Calculated properties

crystal & symmetry & case & functional & remark & calculated band gap Eg [eV] & expt. \\
\hline
(010) ordered Ga0.5Al0.5As surface & Cm & 8.0 Å slab & HSE06@PBE & - & 1.7 & - \\
(11-20) ZnSiN2 surface & P3m1 & 13.8 Å slab & HSE06@PBE & - & 2.3 & - \\
GaAl2Li3O6 & P31m & - & HSE06@PBE & - & 3.0 & - \\
delta-GaSe & - & nanosheet, N = 2 layers & PBE+D4 & - & 1.5 & GaSe (P63mc): band gap = 3.5 eV (film, 1 layer, 77 K, scanning tunnelling spectroscopy) \\
AlB3N2P2 & Cm & (010) surface, 4.6 Å film & HSE06@PBE & - & 1.3 & - \\
(11-20) ZnMgNF surface & P-6m2 & 7.0 Å slab & LAK & - & 1.7 & - \\
NiZnRb2Cl6 & P-3m1 & - & DFT-r2SCAN & - & 2.5 & - \\
BiY2Sb3O8Br2 & I4mm & - & DFT-PBEsol & - & 0.7 & - \\
wurtzite AlN & P63mc & - & r2SCAN+rVV10 & - & 4.8 & band gap = 6.2 eV (2H, 300 K) \\
(100) ordered Ga0.2Al0.8Sb surface & Imm2 & 8.7 Å slab & DFT-r2SCAN & - & 1.0 & Ga0.2Al0.8Sb (alloy, F-43m): band gap = 1.49 eV (300 K, cast ingot, p-type 8.6e17 to 2.8e18 cm-3, optical) \\
α-quartz SiO2 & P3121 & (0001) surface, 7.4 Å film & PBE0@PBE & - & 6.2 & bulk SiO2 (quartz, P3121): band gap = 9.0 eV (approximate) \\
open-framework Si (Si24) & Cmcm & (001) surface plane, H-passivated thin film, t = 6.4 Å & HSE06@PBE & - & 1.4 & bulk Si (open-framework Si24, Cmcm): band gap = 1.3 eV (quasidirect) \\
LiNbO3 & C2/m & - & HSE06@PBE & - & 5.6 & LiNbO3 (R3c): band gap = 4.0 eV (approximate) \\
(10-10) hcp Ru surface & - & 9.4 Å slab & DFT-PBEsol & - & 0.0 & bulk Ru (P63/mmc): band gap = 0 eV (a metal, no gap) \\
Sc2F3Br3 & R3 & - & PBE0+D3(BJ) & - & 5.2 & - \\
InSbSeTe2 & R3m & nanosheet, N = 2 layers & HSE03 & - & 0.4 & - \\
InGaZnO4 & R3m & (11-20) surface, 4.9 Å film & HSE06+D3(BJ) & doubtful: the cells may differ in a second way, such as a distortion that only some of them made, so their differences needn't come from the stated change & 2.6 & bulk InGaZnO4 (R-3m): band gap = 3.5 eV (single crystal) \\
TiAl2N3 & Pmmn & (010) surface, 8.2 Å film & PBE+rVV10L & - & 0.0 & - \\
α-GeSe & Pnma & - & HSE06@PBE & - & 1.1 & band gap = 1.16 eV (orthorhombic) \\
(100) ordered Sc0.75Ga0.25N surface & I4/mmm & 11.2 Å slab & DFT-HSE06 & - & 2.0 & - \\
CuNa3I4 & P-43m & - & DFT-PBEsol & - & 2.2 & - \\
Ca2PI & R-3m & - & PBE0@PBE & - & 3.2 & - \\
zinc blende SnC & - & - & GW (G0W0@PBE) & - & 1.3 & - \\
1T-SnSe2 & - & nanosheet, N = 3 layers & DFT (LDA) & - & 0.5 & bulk SnSe2 (CdI2 type (C6), P-3m1): band gap = 1.0 eV (indirect) \\